{"formula": "Co1 Cs2 O3 Rb1", "sg": "P213", "xc": "PBE+U", "magnetic moment per atom [μB/atom]": 0.6}
{"formula": "MnFe4Co3", "sg": "Cmm2", "case": "+1.5% biaxial strain in the (001) plane", "xc": "r2SCAN", "magnetic moment per atom [μB/atom]": 2.5}
{"formula": "Br1 Cr1 S1", "sg": "Pmmn", "case": "under uniaxial strain of +1.6% in the [001] direction, other dimensions fixed", "xc": "rev-vdW-DF2", "magnetic moment per atom [μB/atom]": 1.0, "expt.": "unstrained Br1 Cr1 S1 (orthorhombic layered van der Waals, Pmmn): saturation moment per atom = 0.9167 μB (single crystal, in a saturating field, magnetization)"}
{"formula": "MnB4", "sg": "Immm", "case": "spins ferromagnetic", "xc": "LDA", "magnetic moment per atom [μB/atom]": 0.1}